Computed values

Compound & Space group & System & lab value & Functional & Remark & Result \\
\hline
hexagonal Zr$_{5}$Al$_{3}$ & P6$_{3}$/mcm, #193 & - & - & r²SCAN, from the optical spectrum & - & ω$_{p}$,intra 2.74 eV \\
cubic LiBa$_{2}$CuH$_{6}$ & Fm$\bar{3}$m, #225 & - & - & HSE & - & computed band-gap energy 2.1 eV \\
cubic Cs$_{2}$Sn$_{2}$O$_{3}$ & I2$_{1}$3, #199 & - & - & G0W0 with spin-orbit coupling & - & computed band-gap energy 2.8 eV \\
TeO3 & R-3c & - & - & r²SCAN+rVV10 & - & electron DOS mass 0.51 mₑ; smallest principal value of the conduction-band effective mass tensor 0.44 mₑ; heaviest principal electron mass 0.58 mₑ; density of states effective mass of holes m$_{dh}$ 10.18 mₑ; effective hole mass m$_{h}$* along the direction of smallest mass 2.73 mₑ; m$_{h}$* along the heaviest direction 3.57 mₑ \\
orthorhombic CuNbO$_{2}$F$_{2}$ & Cmcm, #63 & - & - & r²SCAN & - & formation energy -2.5 eV per atom \\
hexagonal RePt$_{2}$ & P6$_{3}$/mmc, #194 & - & - & r²SCAN & - & mean atomic volume 15 Å^3/atom \\
rhombohedral K$_{2}$Ge$_{2}$O$_{3}$ & R$\bar{3}$m, #166 & - & - & HSE & - & computed band-gap energy 2.1 eV \\
cubic Ag$_{4}$Hf$_{3}$S$_{8}$ & P4$_{3}$32, #212 & - & - & r²SCAN & - & electronic dielectric constant 8.11; minimum optical vibrational frequency -21 cm^-1; wavenumber of the highest vibrational mode at the Brillouin zone center with TO–LO splitting 357 cm^-1 \\
HfTiPt6 & P4/mmm & - & - & r²SCAN & - & computed band-gap energy 0.0 eV \\
Th5SiSb3 & P63/mcm & - & - & PBEsol, Reuss's bound at 300 K & - & PBEsol Reuss bulk modulus K$_{R}$ at 300 K 89.6 GPa \\
Na2Ir(HF2)F4 & C2/m & - & - & r²SCAN & - & mean atomic volume 12 Å^3/atom \\
BaNbO3F & Cmc21 & - & - & r²SCAN & - & mean atomic volume 15 Å^3/atom \\
orthorhombic LuZn$_{2}$ & Imma, #74 & - & - & r²SCAN+rVV10 & - & magnetic moment 0.0 Bohr magnetons per atom \\
tetragonal MgGeN$_{2}$ & I$\bar{4}$2d, #122 & - & - & r²SCAN & - & electronic part of the relative permittivity at the r²SCAN level 4.71 \\
trigonal CoNiSb$_{2}$ & P$\bar{3}$m1, #164 & - & - & r²SCAN & - & mean atomic volume 17 Å^3/atom \\
Ba2Pd3Ge5 & Ibam & - & - & a learned potential, at 300 K with vibrations, on a structure that the potential relaxed and DFT didn't & - & V(300 K) from an ML potential including phonons 20.96 Å^3/atom \\
triclinic Ni$_{2}$P$_{3}$S & P$\bar{1}$, #2 & - & - & DD-r²SCANH & - & DD-r²SCANH direct–fundamental gap difference E$_{g}$,dir − E$_{g}$ 0.15 eV \\
orthorhombic NaCdSb$_{3}$ & Cmc2$_{1}$, #36 & - & - & r²SCAN+rVV10 & - & magnetic moment 0.0 Bohr magnetons per atom \\
orthorhombic HfGeTe$_{4}$ & Cmc2$_{1}$, #36 & - & band gap 0.6 eV (UV-vis-NIR absorption) & G0W0 with spin-orbit coupling & - & computed band-gap energy 0.7 eV \\
cubic MgPt & P2$_{1}$3, #198 & compare: structure & formation enthalpy -157 kJ/mol (give or take 0.022, at 298 K, by solution calorimetry) & GGA-PBEsol & - & volume calculated with the PBEsol functional 15.88 Å^3/atom; PBEsol formation enthalpy ΔH$_{f}$ at 0 K -0.658 eV per atom \\
rhombohedral Dy$_{4}$Ge$_{3}$S$_{12}$ & R3c, #161 & - & - & r²SCAN & 4f moments left out & magnetic moment 0.0 Bohr magnetons per atom \\
CuAu-ordered InGaP2 & P-4m2 & - & - & r²SCAN+rVV10 & - & formation energy -0.4 eV per atom \\
Hg$_{2}$Ta$_{2}$O$_{7}$ pyrochlore & - & - & - & r²SCAN+rVV10 & - & mean atomic volume 13 Å^3/atom \\
orthorhombic OF$_{2}$ & Aea2, #41 & no spin & - & r²SCAN+rVV10 & - & formation energy 0.0 eV per atom \\
rhombohedral KLi$_{6}$BiO$_{6}$ & R$\bar{3}$m, #166 & - & - & a calculation of effective masses (r²SCAN on HSE06's structure, without spin-orbit coupling) & - & effective hole mass m$_{h}$* along the direction of smallest mass 1.35 mₑ; m$_{h}$* along the heaviest direction 1.82 mₑ; vertical energy spacing from the valence band edge to the next band below 0.39 eV; minimum energy separation to the next conduction band for states near the CBM 4.26 eV; minimum splitting between the top two valence bands near the VBM 0.05 eV \\
cubic Cs$_{2}$ReI$_{6}$ & Fm$\bar{3}$m, #225 & - & - & HSE & - & computed E$_{g}$^dir 2.05 eV \\
tetragonal ZrI & P4/nmm, #129 & - & - & r²SCAN+rVV10 & - & formation energy -0.5 eV per atom \\
Li2IrH2 & I4/mmm & - & - & r²SCAN & - & formation energy -0.3 eV per atom \\
Mg3BN3 & P4/mmm & - & - & r²SCAN+rVV10 & - & formation energy -1.0 eV per atom \\
cubic Tl$_{3}$FeF$_{6}$ & Fm$\bar{3}$m, #225 & - & - & r²SCAN+U & - & mean atomic volume 19 Å^3/atom \\
rhombohedral AgBiS$_{2}$ & R$\bar{3}$m, #166 & - & - & r²SCAN, of the electrons alone & - & real part of the refractive index 3.828; birefringence Δn 0.473 \\
Li3 N1 Tl1 & #156 & - & - & r²SCAN+rVV10 & - & flat-surface solar absorptance 44 %; plasmonic quality factor −ε$_{1}$/ε$_{2}$ at 1550 nm 0.00; reflectance R at λ = 1550 nm 39 %; absolute reflectance anisotropy between polarizations at 1550 nm 10 points \\